Computed values

We ran PBEsol on the indium scandium nitride InScN<sub>2</sub> in P3m1 (ε_[1-100] = -1%, uniaxial) and found that its ε(0) is 12.9.
We ran PBEsol on wurtzite LiCl and found that its calculated direct band gap is 5.849 eV. When LiCl (Fm-3m) is measured, the band gap is 9.4 eV.